{"compound": "LiCa₄GaAs₄", "space_group": "Cm", "method": "rSCAN", "remark": "doubtful: it includes the strain energy of another functional's geometry", "ΔHf [eV atom⁻¹]": -1.17}
{"compound": "PdNiSi", "space_group": "P3m1", "method": "r2SCAN", "remark": "doubtful: it relaxed to a cell whose proportions differ from the given one's by over 8%", "theoretical VBM–CBM gap [eV]": 0.00}
{"compound": "HgZnAl₆", "space_group": "P4/mmm", "system": "-1.2% (110) biaxial strain", "method": "WC", "N(E) within ~0.2 eV of EF [states/eV per atom]": 0.358}
{"compound": "Ni₄SiGe₃", "space_group": "Pm", "method": "PBEsol", "average Ni-site bond length (10 nearest neighbors) [angstrom]": 2.528}
{"compound": "GeSi₇", "space_group": "Pmm2", "system": "P = 1 GPa", "method": "PBEsol", "remark": "without LO-TO splitting", "ω_max(Γ) [1/cm]": 507}
{"compound": "AlBNP", "space_group": "P3m1", "system": "-3% (0001) biaxial strain", "method": "GW (G0W0@PBEsol)", "theoretical lowest direct bandgap [eV]": 2.285}
{"compound": "Mn₂AsCl", "space_group": "P4mm", "system": "+2.4% (001) biaxial strain", "method": "PBEsol+SOC", "net magnetic moment μ [μ_B/atom]": 0.00}
{"compound": "MgHf₂O₅", "space_group": "Cmcm", "system": "+1% (010) biaxial strain", "method": "PBEsol", "cell length a [angstrom]": 3.975, "cell length b [angstrom]": 10.18, "c-axis lattice parameter [angstrom]": 10.46, "theoretical density [g/cc]": 7.242, "average nearest-neighbor distance [angstrom]": 2.012, "shortest Hf–neighbor distance in the first coordination shell [angstrom]": 1.964}
{"compound": "SnZnO2", "space_group": "P4/nmm", "method": "rev-vdW-DF2", "lowest optical-branch frequency at the BZ center (negative for an imaginary mode) [1/cm]": -132.1}
{"compound": "Pb2SeTe", "space_group": "Pm", "method": "MS2", "remark": "doubtful", "harmonic mean of the directional hole effective masses [m_e]": 0.105}
{"compound": "CaCu₂P₂", "space_group": "I4/mmm", "method": "PBEsol", "lowest optical-branch frequency at the BZ center (negative for an imaginary mode) [1/cm]": -59.43}
{"compound": "SbMoN", "space_group": "P4/nmm", "method": "r2SCAN", "remark": "doubtful: it includes the strain energy of another functional's geometry", "ΔHf [eV atom⁻¹]": 0.47}
{"compound": "LiNbO2", "space_group": "P63/mmc", "method": "PBEsol", "cell length a [angstrom]": 2.891, "c-axis lattice parameter [angstrom]": 10.39, "theoretical density [g/cc]": 5.821, "average nearest-neighbor distance [angstrom]": 2.110, "shortest Nb–neighbor distance in the first coordination shell [angstrom]": 2.125, "first-shell Nb bond distance (max.) [angstrom]": 2.125, "observed": "a = 2.9, c = 10.46 Å (experimental value quoted from earlier work)"}
{"compound": "SnSi₃C₂Ge₂", "space_group": "Pmm2", "system": "-2.4% (100) biaxial strain", "method": "PBE+D3", "N(E) within ~0.2 eV of EF [states/eV per atom]": 0.220}
{"compound": "pyrochlore Dy₂Hf₂O₇", "system": "uniaxial ε_[110] = +1.5%, ε⊥ = 0", "method": "PBEsol", "largest local magnetic moment (spin contribution) [Bohr magnetons]": 4.820, "uniaxial stress (tension positive) [GPa]": 4.372}
{"compound": "MgCu2-type CaAl₂", "method": "r2SCAN", "cell length a [angstrom]": 7.985, "theoretical density [g/cc]": 2.454, "average nearest-neighbor distance [angstrom]": 2.986, "observed": "a = 8.02 Å (C15 Laves), density = 2.405 g/cm³ (X-ray density)"}
{"compound": "rutile (titanium dioxide)", "system": "+1% (001) biaxial strain", "method": "HSE06", "theoretical VBM–CBM gap [eV]": 3.39, "observed": "unstrained TiO2 (rutile, P42/mnm): band gap = 3.05 eV (298 K)"}
{"compound": "Cd4Se3Te", "space_group": "P3m1", "system": "-1.5% uniaxial strain along [0001]", "method": "r2SCAN", "V/N [Å³ per atom]": 30.2}
{"compound": "Au₂Na", "space_group": "Fd3̄m", "method": "PET-MAD-S 1.6 (machine-learned potential)", "ΔHf [eV atom⁻¹]": -0.37}
{"compound": "manganese(II) bromide", "system": "2D sheet, same cell size and shape as MnCl₂", "method": "HSE06", "net magnetic moment μ [μ_B/atom]": 1.67}
{"compound": "In₃I₂Br", "space_group": "P6̄m2", "method": "PET-OMAD-S (machine-learned potential)", "elastic stiffness coefficient c44 [GPa]": 12.38}
{"compound": "MnPtGa", "space_group": "P6₃/mmc", "method": "optB86b-vdW", "theoretical VBM–CBM gap [eV]": 0.00}
{"compound": "TaReS₂Se₂", "space_group": "P3m1", "method": "PBE+D3(BJ)", "ΔHf [eV atom⁻¹]": -0.63}
{"compound": "Hg₄SSe₂Te", "space_group": "Cm", "method": "PET-OMat-S (machine-learned potential)", "ΔHf [eV atom⁻¹]": -0.11}